Simulation summary

Within r²SCAN, TiZrCN (P4/mmm, No. 123) (uniaxial [100] strain of -1.5%) is found to have a mean atomic volume of 11.3 Å3/atom.
SnGeTe2 (Pmc2_1, No. 26) was studied in rev-vdW-DF2, where its mean atomic volume equals 30.0 Å3/atom.
Within DFT-LDA, LiInNCl (R3m, No. 160) is found to have a mean atomic volume of 14.8 Å3/atom.
When NiS (P63/mmc) is measured, the volume is 13.60 Å³/atom (diffraction). Within r²SCAN, α-NiS (P6_3/mmc, No. 194) (initialized in the P63/mmc phase) is found to have a mean atomic volume of 13.2 Å3/atom.
NbWO4 (Cmmm) was studied in GGA-PBEsol, where its mean atomic volume equals 11.3 Å3/atom.
Within PBE+D3, InGaAsSb (Pmm2, No. 25) (+1.2% (100) biaxial strain) is found to have a mean atomic volume of 29.5 Å3/atom.
Sn2GeTe3 (P-3m1) (+2% uniaxial strain along [0001]) was studied in PET-MAD-S 1.6 (machine-learned potential), where its mean atomic volume equals 30.7 Å3/atom.
When unstrained BP (F-43m) is measured, the volume is 11.68 Å³/atom (diffraction). Within GFN1-xTB (tight binding), c-BP (+3% (001) biaxial strain) is found to have a mean atomic volume of 12.5 Å3/atom.
Within GGA-PBEsol, the tin lead sulfide SnPb2S3 (Immm, No. 71) is found to have a mean atomic volume of 25.0 Å3/atom.
Within rev-vdW-DF2, AlBN2 (P-6m2, No. 187) is found to have a mean atomic volume of 12.4 Å3/atom.
Within SevenNet-0 (machine-learned potential), MnHI (P6_3/mmc, No. 194) is found to have a mean atomic volume of 25.7 Å3/atom.
RuPtGeSi (P2_1, No. 4) was studied in PET-OMat-S (machine-learned potential), where its mean atomic volume equals 14.4 Å3/atom.
Within PET-MAD-S 1.6 (machine-learned potential), SnSi4C5 (P3m1, No. 156) (uniaxial [1-100] strain of -2%) is found to have a mean atomic volume of 11.3 Å3/atom.
La2GaScO6 (P4/mmm) (at 10 GPa) was studied in DFT-LDA, where its mean atomic volume equals 11.4 Å3/atom.
In experiments on unstrained Ag2Te (P21/c), the volume is 22.61 Å³/atom (diffraction). Within SevenNet-l3i5 (machine-learned potential), beta-Ag2Te (+1.5% (001) biaxial strain) is found to have a mean atomic volume of 23.7 Å3/atom.
Within GGA-PBE, Pt3Zn3AlSi (Amm2) is found to have a mean atomic volume of 14.8 Å3/atom.
Hf2Zr3Ti3Si8 (Pmm2) (at 9 GPa) was studied in r²SCAN (remark: doubtful: the cell's symmetry or starting geometry may have kept it from a lower structure), where its mean atomic volume equals 15.5 Å3/atom.
FeNiP2Br2 (Pm, No. 6) (-3.6% (001) biaxial strain) was studied in PET-OMat-S (machine-learned potential) (remark: doubtful: it relaxed to a cell whose proportions differ from the given one's by over 8%), where its mean atomic volume equals 17.1 Å3/atom.
the indium gallium phosphide InGaP2 (P3m1, No. 156) (uniaxial [0001] strain of -0.8%) was studied in GFN1-xTB (tight binding), where its mean atomic volume equals 24.1 Å3/atom.
Experiment gives unstrained SiO2 (P3121) a volume of 12.56 Å³/atom (diffraction). Within GGA-PBEsol, SiO2 (Ama2, No. 40) (-1% (100) biaxial strain) is found to have a mean atomic volume of 15.2 Å3/atom.
intermetallic Ru2CoNiAl4 (R-3m, No. 166) (uniaxial [0001] strain of +3.6%) was studied in GGA-PBE, where its mean atomic volume equals 12.9 Å3/atom.
Experiment gives SiC (R3m) a volume of 10.33 Å³/atom (diffraction). Within PET-MAD-S 1.6 (machine-learned potential), 4H-SiC (initialized in the P63mc phase) is found to have a mean atomic volume of 10.4 Å3/atom.
Within SevenNet-l3i5 (machine-learned potential), TiSiO4 (R-3m, No. 166) is found to have a mean atomic volume of 20.6 Å3/atom.
Within PET-OMAD-S (machine-learned potential), the bismuth aluminum oxide BiAlO3 (R-3c, No. 167) (at 2.5 gigapascals) is found to have a mean atomic volume of 10.6 Å3/atom.